How well do first-principles methods describe LiIrAl2 (Fm-3m)?

Lattice constant a. Calculations give 5.995 Å with PBEsol and 6.041 Å with PBE. Measurements give 6.006 Å (diffraction).

Volume. Calculations give 13.75 Å³/atom with PET-OMat-S (machine-learned potential), 13.46 Å³/atom with PBEsol, 13.48 Å³/atom with rSCAN, 13.78 Å³/atom with optB88-vdW, 13.29 Å³/atom with SCAN, 13.44 Å³/atom with r²SCAN+rVV10, 14.46 Å³/atom with BLYP, 13.43 Å³/atom with PET-OMAD-S (machine-learned potential), 13.51 Å³/atom with r²SCAN, 13.67 Å³/atom with MACE-MPA-0 (machine-learned potential), 13.78 Å³/atom with PBE and 13.18 Å³/atom with LDA. Measurements give 13.54 Å³/atom (diffraction).